{"formula": "FeSi-type RuSi", "sg": "P213", "case": "(210) surface", "xc": "DFT (r2SCAN)", "surface energy γ [J m⁻²]": 2.45}
{"formula": "Ba2SeO5", "sg": "I4mm", "xc": "DFT (r2SCAN)", "volume per atom [A^3/atom]": 17.1}
{"formula": "LaNi2GeH", "sg": "#63", "xc": "DFT (r2SCAN)", "shear modulus G [GPa]": 50, "tensile modulus [GPa]": 131}
{"formula": "Li5Cu2Fe5O12", "sg": "#5", "xc": "hybrid DFT (HSE06)", "theoretical band gap Eg [eV]": 2.79}
{"formula": "LiGaH4", "sg": "#63", "xc": "DFT (r2SCAN)", "theoretical weight loss on complete H2 release [%]": 5.00}
{"formula": "HgTi3N2", "sg": "#194", "xc": "PBEsol+DMFT at 600 K, paramagnetic", "DMFT mass enhancement 1/Z": 1.19, "Sommerfeld parameter γ per f.u. in dynamical mean-field theory (DMFT) [mJ/(mol K²)]": 4.8, "equal-time local moment from DMFT [μB]": 1.54, "DMFT local moment m_loc on long timescales [μB]": 0.08, "charge gap of the paramagnetic DMFT solution [eV]": 0.0}
{"formula": "Y2O2Te", "sg": "#139", "case": "(001) surface", "xc": "DFT (r2SCAN)", "IP [eV]": 6.16}
{"formula": "Hf2TiC2", "sg": "#12", "xc": "DFT (r2SCAN)", "shear modulus G [GPa]": 132, "tensile modulus [GPa]": 321}
{"formula": "V2GaN", "sg": "P63/mmc", "case": "no spin", "xc": "DFT (r2SCAN)", "ΔHf [eV per atom]": -0.86}
{"formula": "MgMnTe2", "sg": "I-42d", "xc": "DFT (r2SCAN)", "ΔHf [eV per atom]": -0.82}
{"formula": "CaCuP", "sg": "#194", "xc": "DFT (r2SCAN)", "negative of the reaction energy (−ΔEr) with solid S [eV per S atom]": 2.30, "relative mass increase Δm/m0 for the first S uptake step [%]": 11.9}
{"formula": "Ga2BiSb", "sg": "#122", "xc": "optB86b-vdW", "volume per atom [A^3/atom]": 30.9}
{"formula": "KCuZnTe2", "sg": "I-4m2", "xc": "r²SCANh", "theoretical direct band gap [eV]": 1.94, "theoretical E_gap with SO coupling [eV]": 1.68, "crystallographic density Dx [g cm⁻³]": 5.14, "energy above the convex hull of competing phases [meV atom⁻¹]": 22, "measured": "KCuZnTe2 (tetragonal, I4/mmm): density = 5.172 g/cm³ (X-ray density)"}
{"formula": "FeCo4Ga", "sg": "#156", "xc": "DFT (r2SCAN)", "shear modulus G [GPa]": 95, "tensile modulus [GPa]": 244}
{"formula": "BaPuO3", "sg": "#62", "xc": "DFT (r2SCAN)", "remark": "the magnetic order is undecided", "net magnetic moment μ [Bohr magnetons per atom]": 0.80}
{"formula": "Sr4Zn3GaH4", "sg": "#25", "xc": "DFT (r2SCAN)", "ΔHf [eV per atom]": -0.40}
{"formula": "Co3Ga3Ge", "sg": "R-3m", "xc": "OFR2", "crystallographic density Dx [g cm⁻³]": 8.48, "electronic density of states at the Fermi level N(EF) [per eV per atom]": 0.44}
{"formula": "K3V3O8", "sg": "#164", "case": "start: r²SCAN", "xc": "spin-polarised G₀W₀@r²SCAN (with PBEsol+U's spin-orbit coupling added)", "Eg (r²SCAN+G₀W₀+SOC) [eV]": 1.79, "CBM exchange splitting Δex (G₀W₀/r²SCAN + SOC) [eV]": 0.00, "position of the lowest empty d state relative to the CBM from r²SCAN-based G₀W₀ with spin-orbit coupling [eV]": 0.00}
{"formula": "Ga2Al4O9", "sg": "#165", "xc": "G₀W₀@HSE06", "minimum direct G0W0 band gap (HSE06 starting point) [eV]": 8.29, "G0W0 offset of the lowest direct gap above the band gap (HSE06 starting point) [eV]": 0.05}
{"formula": "RbCu2S3", "sg": "#12", "xc": "r²SCANh", "theoretical band gap Eg [eV]": 1.40}
{"formula": "Hf2TiN", "sg": "Immm", "xc": "DFT (r2SCAN)", "theoretical band gap Eg [eV]": 0.00}
{"formula": "BaP3", "sg": "C2/m", "xc": "hybrid DFT (HSE06)", "theoretical band gap Eg [eV]": 0.43}
{"formula": "SrCuF4", "sg": "#140", "xc": "DFT (r2SCAN)", "volume per atom [A^3/atom]": 14.1, "measured": "volume = 14.16 Å³/atom (diffraction)"}
{"formula": "cubic antiperovskite Sr3SbN", "xc": "r²SCAN+rVV10", "crystallographic density Dx [g cm⁻³]": 4.81, "energy above the convex hull of competing phases [meV atom⁻¹]": -105, "E_coh [eV per atom]": 3.85}